With r2SCAN, we obtain for Ag<sub>2</sub>Ca<sub>3</sub> in Immm, no. 71 a volume of 29 Å³/atom. Calculations on ZnPt<sub>2</sub>Rh in Cmmm, no. 65 (-4.5% (001) biaxial strain) with PBEsol yield a volume of 14 Å³/atom. With r2SCAN+D3(BJ), we obtain for HfSiSe4 in I41/amd a volume of 24 Å³/atom. Calculations on AlPdHf<sub>4</sub> in I422, no. 97 with HSE06 yield a volume of 20 Å³/atom. With LDA, we obtain for VCo3 in Pm-3m a volume of 10 Å³/atom. As measured, VCo3 (P6/mmm) has a volume of 11.21 Å³/atom (diffraction). With r2SCAN+D3(BJ), we obtain for W2Mo in Cmmm a volume of 16 Å³/atom. With PBEsol, we obtain for Tl<sub>3</sub>YAc<sub>2</sub>Te<sub>6</sub> in C2/m, no. 12 (+2% (010) biaxial strain) a volume of 38 Å³/atom. With PBEsol, we obtain for TiBaAs<sub>2</sub> in P6<sub>3</sub>/mmc, no. 194 a volume of 24 Å³/atom.